LaPtIn(10-10) slab (#189), 19.8 Å thick film
functional: r²SCAN
calculated band gap: 0.00 eV
measured: bulk LaPtIn (P-62m): band gap = 0 eV (a metal, no gap)

BiVC2 (P3m1), sheet, 2 layers
functional: vdW-DF-C09
remark: doubtful
work function: 4.31 eV

1T-SnSe2 (#164), 2D sheet, 2-layer stack
functional: r²SCAN+D3(BJ)
electron affinity: 5.28 eV
measured: SnSe2 (P-3m1): electron affinity = 5.18 eV (n-type)

B6P (#166), neutral boron vacancy (next to 6 B), 28-atom supercell, P-rich conditions
functional: SevenNet-l3i5+D3(BJ) (machine-learned potential)
formation energy: 2.73 eV

ordered SrSe0.75S0.25 (#221), neutral sulfur self-interstitial, 32-atom supercell, referenced to the pure elements
functional: GGA-PBEsol
remark: doubtful: it includes the strain energy of another functional's geometry
formation energy: 0.64 eV

2H-NbS2 (P63/mmc), sheet, 4 layers
functional: PBE+D2
density of states within about 0.2 eV of the Fermi level: 0.854 states/eV per atom

AlNbO4 (#36)
functional: GGA-PBE
density: 4.135 g/cm³
mean distance to the nearest neighbour: 1.842 Å
lattice constant a: 3.591 Å
lattice constant b: 16.26 Å
lattice constant c: 5.060 Å
mean distance from Nb to its 5 nearest neighbours: 1.964 Å

PdSi(001) slab (#59), 5.0 Å thick film
functional: GGA-PBEsol
mean distance to the nearest neighbour: 2.441 Å
distance between the film's outermost nuclei: 3.061 Å
shortest distance between two atoms: 2.441 Å

Li2MnCoAs2 (P-4m2)
functional: GGA-PBE
remark: doubtful
net magnetic moment: 0.28 μB/atom

LiF (Fm-3m)
functional: GGA-PBEsol
lattice constant a: 4.003 Å
density: 2.686 g/cm³
mean distance to the nearest neighbour: 2.002 Å
shortest distance between two atoms: 2.002 Å
measured: a = 4.026 Å, density = 2.6 g/cm³ (rock-salt)

rock-salt PbSe (Fm-3m), (001) surface, 12.4 Å film
functional: GGA-PBE
remark: doubtful: it includes the strain energy of another functional's geometry
surface energy: 0.16 J/m2

Ti2Cl3I2Br (#6)
functional: PBE+D2
density of states within about 0.4 eV of the Fermi level: 0.499 states/eV per atom
largest spin moment on one atom: 0.008 μB